Simulation summary

## Na3AgCl4 in Pm-3m, #221
r2SCAN results
E_f: -1.73 eV per atom

## potassium iodate in R3c, #161
r2SCAN results
ρ_calc: 4.00 g/cc
cohesive energy Ec: 3.12 eV per atom
expt.: KIO3 (monoclinic): density = 3.89 g/cm³ (298 K)

## CrB-type HfAl
r²SCAN+rVV10 results
volume: 18.6 Å³ per atom

## tungsten dioxydibromide in Cc, #9
r²SCAN+D4 results
net spin moment: 0.00 μB/atom

## CaOs2P2 in I4/mmm
r2SCAN results
E_f: -0.74 eV per atom

## SrIn3Pb in I-4m2, #119
PBEsol results
E_f: -0.24 eV per atom

## D022-TiGa3 in I4/mmm
PBEsol results
phonon-limited TCR at room temperature: 0.37 % per K

## Na2PbMgO4 in P2/m
PBEsol results
net spin moment: 0.00 μB/atom

## ScNb3O6 in P6322
r2SCAN results
high-frequency dielectric constant: 9.30
wavenumber of the softest optical phonon: 85 1/cm
maximum zone-center phonon frequency with LO-TO splitting: 718 1/cm
largest principal refractive index: 3.38
max. principal BEC of Sc: 7.22 e

## Ca2Pt2Si in Fdd2, #43
r²SCAN, from the optical spectrum results
ħω_p (Drude): 2.82 eV

## Li4Bi2O5 in Cmcm
r2SCAN results
E_f: -1.67 eV per atom

## PbSiO3 in P2/c
r2SCAN results
volume: 15.0 Å³ per atom
expt.: volume = 14.93 Å³/atom (diffraction)

## KInCl2F2 in Cmcm
HSE06 results
calculated energy band gap: 4.91 eV

## KHTeO3 in P2_1, #4
r²SCAN+rVV10 results
highest acoustic velocity v_max over all propagation directions: 4.38 km s⁻¹
lowest elastic wave velocity along any direction: 1.49 km s⁻¹

## Nb2BeB2 in Cmcm, #63
r2SCAN results
net spin moment: 0.00 μB/atom

## beryllium pyrophosphate in C2/m, #12
r²SCAN+rVV10 results
volume: 12.6 Å³ per atom

## Ra2AuBi in Fm-3m
r²SCAN+rVV10 results
E_f: -0.92 eV per atom

## Li6NBr2F in Fm-3m, #225
r²SCAN+D4 results
ρ_calc: 2.85 g/cc
E_hull (compound itself excluded from the hull): 93 meV atom⁻¹

## ScCoC2 in P4/nmm, #129
PBEsol results
resistivity anisotropy ρ_max/ρ_min: 1.89
phonon-limited electrical resistivity at room temperature in the lowest-resistivity direction: 8.56 micro-ohm cm
electrical resistivity of a square nanowire 8 nm wide at room temperature: 25.9 micro-ohm cm

## KBaPt2P2 in P-3m1, #164
r2SCAN results
volume: 24.1 Å³ per atom

## Cs2Mg(SeO3)2 in R-3m, #166
r²SCAN+rVV10 results
E_f: -1.75 eV per atom

## Li7Si2 in Fm-3m, #225
r2SCAN results
largest local moment: 0.07 μ_B
magnetisation μ0M: 0.07 T
absolute spin polarisation at the Fermi level: 9 %
energy by which FM order is favored over the best competing order: 6.2 meV per magnetic atom

## Ca2Cu6As5 in I4/mmm
r2SCAN results
planar-surface αs: 53 %
plasmonic quality factor −ε1/ε2 at 555 nm: 0.00
R at 555 nm: 48 %
T_vis (daylight, 10 nm thick film): 34 %
polarization-dependent reflectance difference (555 nm): 29 points
ratio of the second-largest to the largest principal plasma energy: 1

## RaOs4Sb12 in Im-3, #204
PBEsol results
PBEsol orientation-averaged coefficient of linear thermal expansion α at room temperature in the full quasiharmonic approximation: 8.4 ppm/°C
proportion of the expansion from γ > 0 modes offset by γ < 0 modes at room temperature in PBEsol: 1 %

## LiLu2O2N in P-3m1, #164
r2SCAN results
high-frequency dielectric constant ε∞ (r2SCAN): 4.96

## Al3BS6 in P1, #1
LDA results
absorption length at 30.4 nm (TDDFT): 289.6 nm
absorption length at 58.4 nm (TDDFT): 20.5 nm
reflectivity at 30.4 nm (TDDFT): 0.25 %
reflectivity at 58.4 nm (TDDFT): 9.2 %
ratio of the absorption depth at 30.4 nm to that at 58.4 nm: 14.1

## thallium pyrovanadate in R-3m, #166
r²SCAN+rVV10 results
highest hole effective mass in any crystal direction: 1.49 m_0
separation ΔE between the top valence band and the next lower band at the hole band edge: 0.67 eV
minimum interband spacing to the next-higher band over near-edge electron states: 0.00 eV
minimum splitting between the top two valence bands near the VBM: 0.54 eV
splitting between the spin-up and spin-down conduction band minima: 0.00 eV
splitting between the spin-up and spin-down valence band maxima: 0.00 eV

## In7GeIrO8 in F-43m, #216
r2SCAN results
E_f: -1.53 eV per atom

## barium orthovanadate in R-3m, #166
r2SCAN results
effective mass of electrons: 2.62 m_0

## TlLaCdSe3 in Cmcm, #63
r2SCAN results
ρ_calc: 6.21 g/cc
cohesive energy Ec: 3.76 eV per atom

## FePS in P2_1/c, #14
HSE06 results
calculated energy band gap: 1.19 eV
expt.: band gap = 0.25 eV (arsenopyrite type, ceramic, thermal gap, from data above 500 K, resistivity versus temperature)

## ZrP2O6F2 in P-3m1, #164
r2SCAN results
high-frequency dielectric constant: 2.72